monoclinic Ni2Ir2Cu (C2/m) | r²SCAN+rVV10, from the optical spectrum | ω_p,intra: 4.34 eV
rhombohedral SnO (R3) | r²SCAN+rVV10 | cell volume per atom: 18.3 Å³/atom; vs measured: SnO (P4/nmm): volume 17.48 Å³/atom (diffraction)
cubic La3Ga5O12 (Ia-3d) | r²SCAN, at 300 K with vibrations | equilibrium volume at 300 K (r2SCAN + phonons): 12.82 Å³/atom
orthorhombic YTcRu (Amm2), (001) surface plane | DFT (r2SCAN) | surface formation energy: 1.97 J/m^2
D019 Co3Pt (P6_3/mmc), (20-21) surface plane | DFT (r2SCAN) | E_vac − E_F: 4.84 eV
orthorhombic perovskite CaHfS3 | r²SCAN+rVV10 | formation energy from the elements: -2.06 eV/atom
tetragonal Mg3Ta3Pd4 (P4/mmm) | DFT-PBEsol | G: 49 GPa | E-modulus: 132 GPa
orthorhombic ordered Mg0.5Cd0.5P2 (F222) | DFT (r2SCAN) | cell volume per atom: 22.0 Å³/atom
Zn2SnAs2Se (I-4m2), temperature: 300 | DFT (r2SCAN) | κ_L along c at 300 K (r2SCAN-BTE): 9.93 W/m-K
orthorhombic Zr3S4 (Cmmm) | DFT (r2SCAN) | cell volume per atom: 19.7 Å³/atom
orthorhombic MoSi2 (Pnma) | Boltzmann equation in r²SCAN (remark: without scattering by electrons; metallic, and in good metals electrons carry most of the heat; the lattice part leaves out scattering by electrons, so may be too high) | anisotropy factor κ_lat(max)/κ_lat(min) at T = 300 K from the BTE with the r2SCAN meta-GGA: 1.29 | lattice thermal conductivity along the least conductive direction at 300 K (BTE, r2SCAN): 27.61 W/m-K | r²SCAN-calculated mean κ_ph at 300 K: 32.5 W/m-K; vs measured: MoSi2 (I4/mmm): thermal conductivity 60 W/(m K) (ceramic, 298 K, dense, fine-grained, typical value)
AlN, temperature: 300, grain: 20, mass of: N, mass: 86.6 | Boltzmann equation in r²SCAN+rVV10, with N's mass set to 86.6 | coherence fraction κ_C/(κ_P + κ_C) at 300 K from r2SCAN BTE calculations with one element's mass modified: 0.03 % | four-phonon scattering fraction for heat-carrying modes at 300 K from the Boltzmann transport equation with r2SCAN and an altered atomic mass for one element: 2.5 % | mean free path above which phonons carry half of the heat at 300 K (Boltzmann transport equation, r²SCAN, altered mass for one element): 384.1 nm | κ_ph,a (300 K, r2SCAN BTE, modified mass for one atomic species): 183.88 W/m-K | b-axis lattice thermal conductivity at 300 K (BTE, r2SCAN) with the atomic mass of one element changed: 183.88 W/m-K | c-axis lattice thermal conductivity at 300 K from the Boltzmann transport equation in r2SCAN with the atomic mass of one element altered: 177.54 W/m-K
rhombohedral Rh3B2 (R-3c) | DFT (r2SCAN) | G: 48 GPa | E-modulus: 134 GPa
Tb5BS4 (I4/m) | r²SCAN+rVV10 (remark: 4f levels left out) | calculated band gap E_g: 0.00 eV
rhombohedral Bi5Rh7Se11 (R3), temperature: 300 | Boltzmann equation in PET-MAD, on a structure that the potential relaxed and DFT didn't | MLIP-BTE fraction of phonon thermal conductivity arising from intermode tunneling at 300 K: 1.71 % | proportion of heat-carrying phonon scattering due to 4-phonon interactions at 300 K (Peierls-Boltzmann equation, machine-learning force field): 2.2 % | mean free path above which phonons carry half of the heat at 300 K (Boltzmann transport, machine-learned potential): 100.1 nm | a-axis lattice thermal conductivity at 300 K (BTE, machine-learned potential): 5.52 W/m-K | BTE-calculated LTC along the b axis at 300 K using a machine-learning force field (MLFF): 5.52 W/m-K | c-axis κ_lat at 300 K from Boltzmann transport with a machine-learned force field: 5.18 W/m-K
tetragonal MgSb2 (I4_122) | r²SCANh | calculated minimum direct band gap: 1.60 eV | theoretical density: 4.76 g/cc | formation energy with respect to competing phases: 23 meV/atom
cubic Co3Ni12Ga (Im-3m), (111) surface plane | DFT (r2SCAN) | E_vac − E_F: 4.94 eV
tetragonal TaVN (P4/nmm) | DFT (r2SCAN) | ħω_p (minimum over directions): 2.63 eV | maximum directional plasma frequency ω_p,max: 6.02 eV | ħω_p,a: 6.02 eV | ħω_p,b: 6.02 eV | plasma frequency for light polarized along c: 2.63 eV | root-mean-square band velocity at E_F: 5.45 10⁵ m/s
chalcopyrite ZnSnSb2 | HSE06+D3 | calculated minimum direct band gap: 0.78 eV | theoretical density: 5.89 g/cc | formation energy with respect to competing phases: -3 meV/atom; vs measured: band gap 0.4 eV, density 5.752 g/cm³ (chalcopyrite, X-ray)
monoclinic RbInSb4 (C2), temperature: 600, bands: hse06, carriers: electrons, doping: 19 | phonons at Γ and the response to a field (r²SCAN+rVV10) | zero-frequency dielectric constant ε(0) given to AMSET: 13.0 | effective phonon energy for polar optical scattering: 12 meV
CaGeTe2 (R-3m) | HSE06, on the structure from r²SCAN+rVV10, of the electrons alone, at long wavelengths | HSE06-calculated refractive-index anisotropy Δn: 0.453 | n_HSE06: 3.390
hexagonal Mg2MoB6 (P6/mmm) | DFT (r2SCAN) | maximum magnetic moment on an individual atom: 0.47 Bohr magnetons | magnetization: 0.00 T | spin polarization ratio at the Fermi energy (absolute value): 0.00 % | E(lowest non-FM order) − E(FM): -31.4 meV per magnetic atom
orthorhombic MgAlSbTe (Pmn2_1) | r²SCAN+rVV10 | G: 20 GPa | E-modulus: 53 GPa
monoclinic KMoF4 (P2_1/c) | DFT (r2SCAN) | incompressibility: 39 GPa
tetragonal Y2CrO6 (P4_2/nnm) | DFT (r2SCAN) | formation energy from the elements: -3.00 eV/atom
beta-Ga2O3 (C2/m) | hybrid DFT (HSE06) | magnetization M: 0.00 Bohr magnetons per atom
triclinic Y2Ti2O7 (P-1) | DFT (r2SCAN) | ε_∞: 4.85 | minimum optical phonon frequency at q = 0: 86 cm⁻¹ | maximum zone-center phonon frequency with LO-TO splitting: 827 cm⁻¹ | mean polar phonon frequency: 198 cm⁻¹ | minimum eigenvalue of the static dielectric tensor: 22.7
cubic Ag3Sn5P6 (I-43m), temperature: 300 | DFT (r2SCAN) | max. principal κ_L (300 K, BTE, r2SCAN): 0.58 W/m-K | r2SCAN-BTE orientationally averaged lattice thermal conductivity at 300 K in the isotopically pure limit: 0.58 W/m-K | four-phonon scattering rate of heat-carrying phonons normalized to their total rate at 300 K (Boltzmann equation, r2SCAN functional): 36.0 % | r2SCAN BTE mean free path Λ_50 at 50% thermal conductivity accumulation at 300 K: 3.7 nm | a-axis lattice thermal conductivity at 300 K (r2SCAN, phonon BTE): 0.58 W/m-K | lattice thermal conductivity along the b axis at 300 K (BTE, r2SCAN): 0.58 W/m-K
tetragonal ScAg3 (I4/mmm) | DFT (r2SCAN) | theoretical density: 8.46 g/cc | formation energy with respect to competing phases: 40 meV/atom | E_coh per atom: 3.35 eV/atom | density of states at the Fermi level: 0.41 per eV per atom
orthorhombic TaNbVIr3Ge3 (Imm2) | DFT (r2SCAN) | cell volume per atom: 17.3 Å³/atom
Ge2SiO6 (P42/mnm) | DFT (r2SCAN) | theoretical density: 5.66 g/cc | formation energy with respect to competing phases: 62 meV/atom | E_coh per atom: 5.43 eV/atom
trigonal SrNi2F6 (P-31m) | r²SCAN+U (remark: the magnetic order is undecided) | maximum magnetic moment on an individual atom: 1.75 Bohr magnetons | magnetization: 0.37 T | E(lowest non-FM order) − E(FM): 0.0 meV per magnetic atom